Computed values

Formula & Symmetry & Case & measured & Theory & Result \\
\hline
NbO8TaTiV & Pm & - & - & WC & magnetization M 0.23 Bohr magnetons per atom \\
ordered RuGe0.5Si0.5 & P21 & (001) face, 4.8 Å film & bulk RuGe0.5Si0.5 (alloy, P213): band gap = 0.2 eV (electrical transport) & GGA-PBEsol & calculated band gap 0.00 eV \\
InN & F-43m & (110) face, 8.8 Å film & - & revPBE+D3(BJ) & ionization energy 5.03 eV \\
AsGaInP & R3m & point defect S_P, 1 in 7 & - & GGA-PBE & unit cell dimension a 4.154 Å; c lattice constant 20.39 Å; average distance from the dopant site to its 4 nearest neighbors 2.605 Å; change in cell volume per atom 1.246 % \\